Computed values

With GGA-PBEsol, we obtain for GeSiCSn [P3m1] (P = 10 GPa) a density of states within about 0.2 eV of the Fermi energy of 0.069 states/eV per atom. With r²SCAN+SOC, we obtain for PdIn [P213] a cell volume per atom of 17.9 Å^3/atom. With PET-OMAD-S (machine-learned potential), we obtain for RbVCl6 [R-3] a heat of formation of -1.29 eV atom⁻¹. Calculations on K3LiO2 [Pn-3m] with MACE-MPA-0 (machine-learned potential) yield a cell volume per atom of 20.2 Å^3/atom. Calculations on L12 Ni3Ge [Pm-3m] (+1.6% uniaxial strain along [111]) with HSE06 yield a wavenumber of the lowest-lying optical phonon at the Brillouin zone centre (negative if imaginary) of 146.2 cm⁻¹. With r²SCAN, we obtain for Hg5Se4Te [R3m] (on the lattice of Cd5Se4Te) (remark: without LO-TO splitting) a highest phonon wavenumber at q = 0 (without LO–TO splitting) of 178 cm⁻¹. With r²SCAN+SOC, we obtain for Zn2SeTe [R-3m] (keeping the Sn2SeTe lattice) a computed energy gap of 0.00 eV. Experimentally, unstrained ZnSe0.5Te0.5 (alloy, F-43m) has a band gap of 2.12 eV. Calculations on CsRbScInO4 [P2/m] with DD-RSH-CAM yield a computed minimum direct band gap of 5.759 eV. With SevenNet-l3i5 (machine-learned potential), we obtain for MgHgZnCdTe4 [Cm] (-3% (010) biaxial strain, out-of-plane dimension fixed) (remark: without LO-TO splitting) a highest phonon wavenumber at q = 0 (without LO–TO splitting) of 251 cm⁻¹. Calculations on Lu3ScS3O4 [Amm2] with GGA-PBEsol (remark: without LO-TO splitting) yield a highest phonon wavenumber at q = 0 (without LO–TO splitting) of 574 cm⁻¹. Calculations on Y6TeS12 [R-3] with GGA-PBEsol (remark: without LO-TO splitting) yield a highest phonon wavenumber at q = 0 (without LO–TO splitting) of 329 cm⁻¹. Calculations on GaAlP2 [I-42d] with LDA yield a cell volume per atom of 20.1 Å^3/atom. With PET-OMAD-S (machine-learned potential), we obtain for B2 WMo [Pm-3m] a cell volume per atom of 15.5 Å^3/atom. With rVV10, we obtain for MgThI6 [P-31m] a C33 of 45.40 GPa, a C44 of 3.30 GPa and a Poisson's ratio (Hill) of 0.287. Calculations on Ga3AlSb2As2 [Pmm2] with TASK yield an electron band mass of 0.15 m₀. With SevenNet-0 (machine-learned potential), we obtain for CdGa2O4 [P-42m] (under biaxial strain of +2.4% in the (001) plane) a cell volume per atom of 15.0 Å^3/atom. With PET-MAD-S 1.6 (machine-learned potential), we obtain for Ge2Si [Imma] a cell volume per atom of 21.9 Å^3/atom. Calculations on RbCsZn2P2 [P-3m1] with r²SCAN (remark: without LO-TO splitting) yield a highest phonon wavenumber at q = 0 (without LO–TO splitting) of 312 cm⁻¹. With PET-OMat-S (machine-learned potential), we obtain for RbNaMg2As2 [P4mm] a C44 of 9.12 GPa, a Poisson's ratio (Hill) of 0.222, a longitudinal sound velocity v_l (polycrystalline) of 3.340 km s⁻¹, a transverse acoustic velocity v_T in polycrystalline form of 1.997 km s⁻¹ and a θ_D from elastic constants of 217.4 K. Calculations on Au3Cu5 [Cmmm] with EAM (force field) yield a cell volume per atom of 13.9 Å^3/atom. With GGA-PBEsol, we obtain for Cd4ZnSe2Te3 [Imm2] a θ_D from elastic constants of 179.1 K and a harmonic mean of the directional hole effective masses of 0.153 m₀. With GGA-PBEsol, we obtain for Ga5AlN2P4 [P3m1] (+1.6% (11-20) biaxial strain, out-of-plane dimension fixed) an elastic strain energy of 6.340 meV/atom and an average in-plane normal stress (+ tensile, − compressive) of 3.601 GPa. With PBEsol+D3(BJ), we obtain for orthorhombic SiS2 [Ibam] (remark: doubtful: it includes the strain energy of another functional's geometry) an energy difference ΔE with respect to the I-42d phase of 30.87 meV/atom. Calculations on 2H-SiC (-0.5% uniaxial strain parallel to [11-20]) with r²SCAN (remark: without LO-TO splitting) yield a highest phonon wavenumber at q = 0 (without LO–TO splitting) of 850 cm⁻¹. Experimentally, unstrained SiC (3-layer polytype, F-43m) has a highest zone-centre phonon of 795 cm⁻¹ (Raman).